hybrid DFT (HSE06) gives ordered AgGa0.5Al0.5S2 (space group No. 82) a calculated band gap of 2.71 eV.
hybrid DFT (HSE06) predicts that Cu4MnSe4 (space group No. 166) has a calculated band gap of 0.00 eV.
DFT (r2SCAN) gives Ag2CdGeTe4 (space group No. 82) a calculated band gap of 0.33 eV.
GW (G0W0 from r²SCAN) predicts that MgMoN2 (space group P63/mmc) has a calculated band gap of 1.27 eV.
DD-RSH-CAM with spin-orbit coupling predicts that Sr2TeF2 (space group I4/mmm) has a calculated band gap of 3.85 eV.
r²SCAN+rVV10 predicts that CuCd2GaTe4 (space group No. 121) has a calculated band gap of 0.80 eV.
hybrid DFT (HSE06) gives NaGaSn2N4 (space group No. 121) a calculated band gap of 1.58 eV.
hybrid DFT (HSE06) gives orthorhombic MgGeN2 (space group Pna21) a calculated band gap of 4.14 eV. As measured, MgGeN2 (Pna21) has a band gap of 4.28 eV (film, optical transmittance).